First-principles data

| Compound | Space group | System | Functional | Result | observed |
|---|---|---|---|---|---|
| NiAs-type platinum monobismuthide | - | under 4.5 GPa pressure | PET-OMAD-S (machine-learned potential) | atomic volume 22 Å3/atom | PtBi (P63/mmc) at ambient pressure: volume = 22.13 Å³/atom (diffraction) |
| rutile-type zirconium dioxide | - | - | PET-OMat-S (machine-learned potential) | atomic volume 13 Å3/atom | ZrO2 (P21/c): volume = 11.73 Å³/atom (298 K, diffraction) |
| Na₃CuI₄ | No. 166 | - | DFT (PBE) | atomic volume 31 Å3/atom | - |
| TiTaRuCo | No. 99 | - | PET-OMat-S (machine-learned potential) | polycrystalline shear modulus in the Voigt-Reuss-Hill approximation 74.47 GPa; Young's modulus (Voigt–Reuss–Hill average) 198.8 GPa; C11 300.3 GPa; C12 132.8 GPa; C13 165.2 GPa; C33 282.4 GPa | - |
| ordered Zr₀.₇₅Ti₀.₂₅O₂ | No. 21 | - | GLLB-SC | computed VBM–CBM gap 5.5 eV | - |
| In₅BN₆ | No. 157 | - | PET-OMat-S (machine-learned potential) | atomic volume 14 Å3/atom | - |
| B2 HfCo | No. 221 | - | DFT (r2SCAN) | isotropic Poisson ratio (VRH) 0.266; longitudinal wave velocity of the polycrystalline aggregate 4.630 km/s; polycrystalline shear wave velocity 2.615 km/s; elastic Debye temperature θ_D 345.0 K | - |
| CuZr | No. 221 | under biaxial strain of -3% in the (111) plane | EAM (force field) | atomic volume 16 Å3/atom | - |
| ordered RuGe₀.₅Si₀.₅ | No. 4 | uniaxial [010] strain of +1.6% | MACE-MPA-0 (machine-learned potential) | energy difference ΔE with respect to the unstrained lattice 1.784 meV atom⁻¹; σ (uniaxial, tension positive) 2.497 GPa | - |
| HgMnTe₂ | No. 115 | +1.5% biaxial strain in (001), no Poisson relaxation | DFT (LDA) | largest atomic spin magnetic moment 3.957 μB; energy difference ΔE with respect to the unstrained lattice 4.140 meV atom⁻¹; mean in-plane stress σ_∥ (positive = tensile) 1.407 GPa | - |
| Mg3ZnS4 | P3m1 | - | DFT (PBEsol) | hole effective mass (harmonic mean over directions) 0.594 m0 | - |
| ordered Cd₀.₅Zn₀.₅S | No. 186 | P3m1-type order, 50% pairs of dissimilar atoms | PET-MAD-S 1.6 (machine-learned potential) | energy relative to the P3m1 ordering with 25% unlike pairs 2.102 meV atom⁻¹ | - |